Crystal & Space group & Method & Result & measured \\
\hline
TaBF8 & P212121 & r2SCAN+rVV10 & volume 12.8 Å³ per atom & - \\
monoclinic CaMg$_2$Ga$_2$N$_4$ & Cm & derived from AFQMC on cohesion (with the RPA's size correction) & correlation contribution to the cohesive energy 1.91 eV per atom & - \\
orthorhombic K$_2$VO$_2$S & Cmcm & r2SCAN+rVV10 & density 2.98 g/cm³; energy above competing phases 42 meV/atom; cohesive energy 4.65 eV/atom & - \\
cubic Ru$_8$Si$_7$As & Pm-3m & r2SCAN & bulk modulus 272 GPa & - \\
triclinic VGaSi$_2$ & P-1 & r2SCAN & energy of formation -0.29 eV per atom & - \\
hexagonal diplatinum silicide & P-62m & r2SCAN & volume 14.6 Å³ per atom & Pt2Si (I4/mmm): volume 15.49 Å³/atom (diffraction) \\
Pa2AlC2 & I4/mmm & r2SCAN & shear modulus 95 GPa; Young's modulus 237 GPa & - \\
Ti4V7Al & P-3m1 & r2SCAN & shear modulus 63 GPa; Young's modulus 161 GPa & - \\
trigonal YPd$_3$Bi$_3$ & P3m1 & r2SCAN+rVV10 & volume 23.4 Å³ per atom & - \\
rhombohedral Co$_2$CrOsO$_6$ & R-3 & r2SCAN+U & energy of formation -1.50 eV per atom & - \\
monoclinic BaCu$_2$S$_2$ & P2$_1$/c & r2SCAN & energy of formation -1.06 eV per atom & - \\
AcMnN2 & Pmmn & r2SCAN & volume 14.6 Å³ per atom & - \\
tetragonal LiAgAl$_2$Te$_4$ & I-4 & HSE06 & calculated least direct gap 2.78 eV & - \\
Cu2CoSe3 & P63/mmc & r2SCAN+rVV10 & energy of formation -0.24 eV per atom & - \\
monoclinic CaNiMn$_4$N$_4$ & P2$_1$/m & r2SCAN & energy of formation -0.54 eV per atom & - \\
trigonal beryllium silicon nitride & P3m1 & r2SCAN & net moment 0.00 μB per atom & - \\
ZnGa2S4 & P-42m & r2SCAN & bulk modulus 58 GPa & - \\
Mn2Ni2SiAs & P-6 & r2SCAN & energy of formation -0.47 eV per atom & - \\
orthorhombic ditungsten pentoxide & Pmma & r2SCAN+U & density 7.91 g/cm³; energy above competing phases 58 meV/atom; states at Fermi level 0.10 per eV per atom & - \\
orthorhombic FeZrF$_7$ & Cmc2$_1$ & r2SCAN+U+rVV10 & net moment 0.00 μB per atom & - \\
TaGaCo$_2$S$_6$ & P3m1, #156 & r2SCAN+rVV10 & density 5.47 g/cm³; energy above competing phases 54 meV/atom; cohesive energy 4.75 eV/atom; states at Fermi level 0.21 per eV per atom & - \\
trigonal SiSeF₈ & P3 & r2SCAN+rVV10 & net moment 0.00 μB per atom & - \\
orthorhombic LiSr$_3$Ni$_2$N$_3$ & Cccm & r2SCAN & net moment 0.00 μB per atom & - \\
monoclinic NaY$_2$RuO$_6$ & P2$_1$/c & r2SCAN & largest atomic moment 1.59 μB; magnetisation 0.00 T; lead of parallel spins over the best other order -13 meV per magnetic atom & - \\